Calculated properties

crystal & symmetry & functional & remark & result & experiment \\
\hline
Ba2Zn2As2O & No. 12 & HSE06 & - & electronic part of the relative permittivity (εel) 8.00; refractive index 2.83; birefringence δ 0.311; sub-bandgap reflectance 0.228; high-frequency polarizability α∞ 26.6 Å³ per formula unit & - \\
barium tetraborate & No. 31 & r2SCAN & - & electronic part of the relative permittivity (εel) 3.16; phonon contribution to the static permittivity 5.84; refractive index 1.78; birefringence δ 0.003; sub-bandgap reflectance 0.078; high-frequency polarizability α∞ 10.6 Å³ per formula unit & BaB4O7 (P21/c): refractive index = 1.666 (powder, at 589 nm, greatest principal value, grain immersion in white light) \\
Ba3ScRhO6 & R-3c & r2SCAN & - & electronic part of the relative permittivity (εel) 4.85; phonon contribution to the static permittivity 10.2; refractive index 2.20; birefringence δ 0.188; sub-bandgap reflectance 0.141; high-frequency polarizability α∞ 22.7 Å³ per formula unit & - \\
nickel phosphorus triselenide & No. 12 & r2SCAN+rVV10 and PBEsol+U & - & electronic part of the relative permittivity (εel) 10.6; phonon contribution to the static permittivity 1.13; refractive index 3.26; birefringence δ 1.193; sub-bandgap reflectance 0.282; high-frequency polarizability α∞ 19.6 Å³ per formula unit & - \\
CuCdGaS3 & Cm & HSE06 & - & electronic part of the relative permittivity (εel) 6.08; refractive index 2.47; birefringence δ 0.054; sub-bandgap reflectance 0.179; high-frequency polarizability α∞ 18.6 Å³ per formula unit & - \\
MgSnP2 & I-42d & r2SCAN & - & electronic part of the relative permittivity (εel) 8.13; phonon contribution to the static permittivity 2.53; refractive index 2.85; birefringence δ 0.102; sub-bandgap reflectance 0.231; high-frequency polarizability α∞ 16.8 Å³ per formula unit & - \\
Zn2NiSeO6 & No. 15 & HSE06 & - & electronic part of the relative permittivity (εel) 3.99; refractive index 2.00; birefringence δ 0.083; sub-bandgap reflectance 0.111; high-frequency polarizability α∞ 12.5 Å³ per formula unit & - \\
Na2ZnSn2S6 & No. 43 & r2SCAN and r2SCAN+rVV10 & - & electronic part of the relative permittivity (εel) 4.56; phonon contribution to the static permittivity 3.75; refractive index 2.14; birefringence δ 0.118; sub-bandgap reflectance 0.131; high-frequency polarizability α∞ 35.8 Å³ per formula unit & - \\
Ba2PdO3 & Immm & r2SCAN & - & electronic part of the relative permittivity (εel) 5.36; refractive index 2.31; birefringence δ 0.308; sub-bandgap reflectance 0.157; high-frequency polarizability α∞ 14.9 Å³ per formula unit; highest polar longitudinal optical phonon frequency 616 cm-1 & - \\
C16H20CoO10 & No. 2 & r2SCAN+rVV10 and HSE06 & - & electronic part of the relative permittivity (εel) 2.83; phonon contribution to the static permittivity 1.60; refractive index 1.68; birefringence δ 0.376; sub-bandgap reflectance 0.065; high-frequency polarizability α∞ 35.9 Å³ per formula unit & - \\
Ba2InOsO6 & No. 225 & r2SCAN and HSE06 & - & electronic part of the relative permittivity (εel) 4.80; phonon contribution to the static permittivity 15.1; refractive index 2.19; birefringence δ 0.000; sub-bandgap reflectance 0.139; high-frequency polarizability α∞ 18.6 Å³ per formula unit & - \\
AlPS4 & P-42c & r2SCAN and r2SCAN+rVV10 & - & electronic part of the relative permittivity (εel) 4.14; phonon contribution to the static permittivity 1.31; refractive index 2.04; birefringence δ 0.040; sub-bandgap reflectance 0.116; high-frequency polarizability α∞ 17.7 Å³ per formula unit & - \\
Cu2In2O5 & No. 33 & r2SCAN and HSE06 & - & electronic part of the relative permittivity (εel) 4.38; phonon contribution to the static permittivity 5.71; refractive index 2.09; birefringence δ 0.118; sub-bandgap reflectance 0.125; high-frequency polarizability α∞ 13.6 Å³ per formula unit & - \\
luzonite-type Ga3AlAs4 & - & HSE06 & - & electronic part of the relative permittivity (εel) 10.1; refractive index 3.18; birefringence δ 0.000; sub-bandgap reflectance 0.272; high-frequency polarizability α∞ 32.8 Å³ per formula unit & - \\
Bi2MgHfO6 & No. 146 & r2SCAN & - & electronic part of the relative permittivity (εel) 5.16; phonon contribution to the static permittivity 30.4; refractive index 2.27; birefringence δ 0.057; sub-bandgap reflectance 0.151; high-frequency polarizability α∞ 18.8 Å³ per formula unit & - \\
Ba2BiCoO5 & No. 36 & r2SCAN+U and HSE06 & has imaginary modes & electronic part of the relative permittivity (εel) 4.60; refractive index 2.14; birefringence δ 0.188; sub-bandgap reflectance 0.132; high-frequency polarizability α∞ 20.4 Å³ per formula unit; highest polar longitudinal optical phonon frequency 657 cm-1 & - \\
KLi3PbO4 & P-1 & HSE06 & - & electronic part of the relative permittivity (εel) 3.39; refractive index 1.84; birefringence δ 0.076; sub-bandgap reflectance 0.088; high-frequency polarizability α∞ 11.7 Å³ per formula unit & - \\
TlDyS2 & No. 166 & r2SCAN and r2SCAN+rVV10 & - & electronic part of the relative permittivity (εel) 6.69; phonon contribution to the static permittivity 15.2; refractive index 2.59; birefringence δ 0.114; sub-bandgap reflectance 0.196; high-frequency polarizability α∞ 16.0 Å³ per formula unit & - \\
MgZn2Te3 & Cc & r2SCAN and r2SCAN+rVV10 & - & electronic part of the relative permittivity (εel) 6.72; phonon contribution to the static permittivity 2.50; refractive index 2.59; birefringence δ 0.011; sub-bandgap reflectance 0.196; high-frequency polarizability α∞ 28.0 Å³ per formula unit & - \\
rubidium dodecahydro-closo-dodecaborate & No. 202 & r2SCAN & - & electronic part of the relative permittivity (εel) 2.49; phonon contribution to the static permittivity 1.40; refractive index 1.58; birefringence δ 0.000; sub-bandgap reflectance 0.050; high-frequency polarizability α∞ 25.3 Å³ per formula unit & - \\
Al2BiAs & No. 122 & r2SCAN and r2SCAN+rVV10 & - & electronic part of the relative permittivity (εel) 11.1; phonon contribution to the static permittivity 1.89; refractive index 3.33; birefringence δ 0.011; sub-bandgap reflectance 0.289; high-frequency polarizability α∞ 19.8 Å³ per formula unit & - \\
Ni2GaS3 & Cc & r2SCAN+U and PBEsol+U & - & electronic part of the relative permittivity (εel) 10.4; phonon contribution to the static permittivity 2.31; refractive index 3.22; birefringence δ 0.505; sub-bandgap reflectance 0.277; high-frequency polarizability α∞ 20.0 Å³ per formula unit & - \\
strontium metaantimonate & No. 193 & r2SCAN & - & electronic part of the relative permittivity (εel) 3.22; phonon contribution to the static permittivity 5.16; refractive index 1.79; birefringence δ 0.162; sub-bandgap reflectance 0.081; high-frequency polarizability α∞ 13.3 Å³ per formula unit & - \\
BaBi6O4(PO4)4 & No. 2 & HSE06 & - & electronic part of the relative permittivity (εel) 3.98; refractive index 2.00; birefringence δ 0.058; sub-bandgap reflectance 0.110; high-frequency polarizability α∞ 51.8 Å³ per formula unit & - \\
CuGeIrS4 & Imma & r2SCAN & - & electronic part of the relative permittivity (εel) 11.4; phonon contribution to the static permittivity 3.09; refractive index 3.37; birefringence δ 0.175; sub-bandgap reflectance 0.294; high-frequency polarizability α∞ 22.5 Å³ per formula unit & - \\
BaAsSe3 & No. 14 & HSE06 & - & electronic part of the relative permittivity (εel) 6.02; refractive index 2.45; birefringence δ 0.063; sub-bandgap reflectance 0.177; high-frequency polarizability α∞ 22.5 Å³ per formula unit & - \\
Al4(P2S6)3 & No. 5 & HSE06 & - & electronic part of the relative permittivity (εel) 5.45; refractive index 2.33; birefringence δ 0.470; sub-bandgap reflectance 0.160; high-frequency polarizability α∞ 81.8 Å³ per formula unit & - \\
Ba2Y2O5 & No. 12 & HSE06 & - & electronic part of the relative permittivity (εel) 3.69; refractive index 1.92; birefringence δ 0.020; sub-bandgap reflectance 0.100; high-frequency polarizability α∞ 17.7 Å³ per formula unit & - \\
Ba2BiInO6 & No. 225 & HSE06 & - & electronic part of the relative permittivity (εel) 4.76; refractive index 2.18; birefringence δ 0.000; sub-bandgap reflectance 0.138; high-frequency polarizability α∞ 20.1 Å³ per formula unit & - \\
Bi6ZrO8(PO4)2 & No. 5 & HSE06 & - & electronic part of the relative permittivity (εel) 4.45; refractive index 2.11; birefringence δ 0.119; sub-bandgap reflectance 0.127; high-frequency polarizability α∞ 45.6 Å³ per formula unit & - \\
brownmillerite Ca2MnFeO5 & - & r2SCAN+U and HSE06 & - & electronic part of the relative permittivity (εel) 4.35; phonon contribution to the static permittivity 9.95; refractive index 2.09; birefringence δ 0.032; sub-bandgap reflectance 0.124; high-frequency polarizability α∞ 13.9 Å³ per formula unit & - \\
Sr2Ca3P4 & No. 14 & HSE06 & - & electronic part of the relative permittivity (εel) 7.41; refractive index 2.72; birefringence δ 0.052; sub-bandgap reflectance 0.214; high-frequency polarizability α∞ 36.5 Å³ per formula unit & - \\